When Ba$_3$Sr$_4$O$_7$ (Immm) is calculated with hybrid DFT (HSE06), the calculated least direct gap is 3.86 eV.
When EuIrSi$_3$ (I4mm) is calculated with DFT (r2SCAN), the volume is 17.6 Å³/atom.
We ran hybrid DFT (HSE06) on BaCu$_2$GeS$_4$ (P3$_1$21) and found that its calculated least direct gap is 2.49 eV, its density is 4.40 g/cm³ and its energy above competing phases is -27 meV/atom. As measured, it has a band gap of 2.47 eV (powder). As measured, BaCu2GeS4 (trigonal) has a density of 4.432 g/cm³ (single crystal, calculated from X-ray cell).
We ran DFT (r2SCAN) on ilmenite-type zinc tin trioxide (R$\bar{3}$) and found that its lattice thermal conductivity along a at 300 K by the Boltzmann equation in r2SCAN is 7.61 W/(m K), its lattice thermal conductivity along b at 300 K by the Boltzmann equation in r2SCAN is 7.61 W/(m K), its lattice thermal conductivity along c at 300 K by the Boltzmann equation in r2SCAN is 5.88 W/(m K), its free path beyond which half of the heat is carried at 300 K by the Boltzmann equation in r2SCAN is 46.1 nm, its mean lattice thermal conductivity with one isotope of each element at 300 K by the Boltzmann equation in r2SCAN is 7.12 W/(m K) and its share of the heat-carrying phonons' scattering that is by four-phonon collisions at 300 K by the Boltzmann equation in r2SCAN is 12.0 %.